Calculated properties

## (010) BaAg2SnSe4 surface (space group No. 23), t_film = 11.6 Å
PBE results
electron affinity: 4.2 eV

## CoZn3O4 (space group No. 6)
PBEsol results
largest spin moment on one atom: 2.216 μB

## (11-20) TlInS2-II surface, t_film = 5.8 Å
PBEsol results
surface energy: 0.5 J/m2

## (11-20) Cu2InScO4 surface (space group No. 164), t_film = 4.9 Å
HSE06 results
electron affinity: 3.2 eV

## Hf2Zr3N5 (space group No. 12), neutral N vacancy defect (v_N) (next to 6 Hf), supercell size: 30 atoms
PBE results
density of states within about 0.4 eV of the Fermi level: 0.345 states/eV per atom

## ZrNi4As2 (space group No. 136)
LDA results
density of states within about 0.4 eV of the Fermi level: 0.718 states/eV per atom

## (100) D022 VAl3 surface (space group No. 139), t_film = 3.8 Å
PBE results
mean distance to the nearest neighbour: 2.627 Å
distance between the film's outermost nuclei: 1.934 Å
shortest distance between two atoms: 2.552 Å

## LaIrGe3 (space group No. 107), Ga substitutional on Ge (Ga_Ge) (4-fold site), dopant: Ga, 16.7%
PBE results
density of states within about 0.4 eV of the Fermi level: 0.335 states/eV per atom

## In2Al5AsSb4P2 (space group No. 8)
PBEsol results
mean electron mass: 0.10 m_e

## Fe2O3 (space group No. 167), Pb substitutional on Fe (Pb_Fe), 1 out of 16
PBEsol results
density of states within about 0.4 eV of the Fermi level: 0.750 states/eV per atom
spin polarisation near the Fermi level: -52.50 %
net spin moment of the cell: 25.99 μB
largest spin moment on one atom: 3.265 μB

## wurtzite MgTe (space group P63mc), neutral O interstitial, 36-atom cell
PBE0 results
computed widest gap near the Fermi level: 3.426 eV
computed gap between filled and empty levels: 3.426 eV
measured: undoped MgTe (β, wurtzite, P63mc): band gap 3.49 eV (direct)

## (11-20) TiMoC surface (space group No. 156), t_film = 6.0 Å
PBE results
work function: 3.5 eV

## (100) PdNiGeSi surface (space group No. 31), t_film = 6.7 Å
PBE results
density of states within about 0.2 eV of the Fermi level: 0.398 states/eV per atom

## SnS2, neutral Sn-on-S antisite (Sn_S) in a sheet, supercell size: 36 atoms
AM05 results
remark: doubtful
ionization energy: 5.5 eV

## Ti2SiGe (space group No. 10), neutral Si vacancy defect (v_Si), +1.5% biaxial strain in the (001) plane of the ordered structure, 24-atom supercell
PBEsol results
mean outward shift of the defect site's first shell of neighbours: -0.014 Å
largest shift of a host atom: 0.055 Å

## (001) Sr2CuO3 surface (space group No. 71), t_film = 6.3 Å
PBE results
remark: doubtful
density of states within about 0.2 eV of the Fermi level: 0.109 states/eV per atom

## TiSnS4 (space group I-4)
LDA results
lattice constant a: 5.275 Å
lattice constant c: 10.19 Å

## rock-salt PbSe (space group Fm-3m), (110) surface, 8.8 Å film
LDA results
remark: doubtful: it includes the strain energy of another functional's geometry
surface energy: 0.4 J/m2

## CoRuSi4 (space group Pmmn)
PBE results
density: 5.415 g/cm³
mean distance to the nearest neighbour: 2.306 Å
lattice constant a: 3.793 Å
lattice constant b: 5.301 Å
lattice constant c: 8.306 Å
mean distance from Ru to its 8 nearest neighbours: 2.507 Å

## NaCrSSe (space group No. 160), neutral Na vacancy defect (v_Na), supercell size: 28 atoms
LDA+U results
remark: doubtful: the moment doesn't fit the electron count, so bands are partly filled on this k-mesh
net spin moment of the cell: 20.44 μB
largest spin moment on one atom: 3.222 μB

## In3Ga2AlN6 (space group No. 8)
PBE0@PBE results
computed band gap: 2.7 eV

## delta-WN
PBEsol results
volume: 10 Å³/atom
measured: volume 10.23 Å³/atom (diffraction)

## W2Ag (space group Fmmm), (001) surface, 6.9 Å film
r²SCAN results
work function: 5.7 eV

## (001) HfZr2CN2 surface (space group No. 71), t_film = 19.6 Å
r2SCAN+rVV10 results
work function: 2.4 eV